1. LiCaAs [Pnma]: PBEsol volume 20 Å³/atom
2. L12 Ni3Fe [Pm-3m]: PBEsol volume 11 Å³/atom [experiment: volume 11.14 Å³/atom (diffraction)]
3. CoNiB2 [Pmc2_1]: r2SCAN volume 8 Å³/atom
4. MgTiZn2 [Fm-3m]: r2SCAN+D3(BJ) volume 15 Å³/atom
5. TaMoSe4 [Cm]: rVV10 volume 22 Å³/atom
6. BaSrSnO4 [Cmcm]: SevenNet-0 (machine-learned potential) volume 16 Å³/atom
7. Zr5TaRu8Ga2 [P2/m]: PET-OMat-S (machine-learned potential) volume 16 Å³/atom
8. Sr5Ca2 [C2/m]: PBEsol volume 48 Å³/atom
9. NiCo [P2/m]: PBEsol volume 10 Å³/atom
10. Sc2Ge2Te5 [Cm]: r2SCAN volume 29 Å³/atom
11. MoRu4Ni3 [Pmm2]: PBEsol volume 13 Å³/atom
12. BaPbHgO2Br2 [Cm]: r2SCAN volume 25 Å³/atom
13. BaAgAlGaSn [C2]: PBEsol volume 24 Å³/atom
14. TaPd5 [P2/m]: r2SCAN volume 15 Å³/atom
15. Pd2In3 [P-3m1]: MACE-MPA-0 (machine-learned potential) volume 21 Å³/atom
16. EuIn2O4 [C2/m]: PBEsol volume 15 Å³/atom
17. SrLaCu2As2 [P-3m1]: r2SCAN volume 22 Å³/atom
18. SnGeSSe3 [P21/m]: HSE06+D3 volume 24 Å³/atom
19. FePtPdNi [R3m]: EAM (force field) volume 13 Å³/atom
20. VPd3Cu2 [P4/mmm]: r2SCAN volume 13 Å³/atom
21. MoPt3 [P6_3/mmc]: MACE-MPA-0 (machine-learned potential) volume 15 Å³/atom
22. Mg2Pd2Ga3 [C2/m]: r2SCAN volume 17 Å³/atom
23. Ag2HgSiSe2Te2 [C2]: PET-OMAD-S (machine-learned potential) volume 28 Å³/atom
24. TiNi3Zn2 [P-3m1]: r2SCAN+rVV10 volume 12 Å³/atom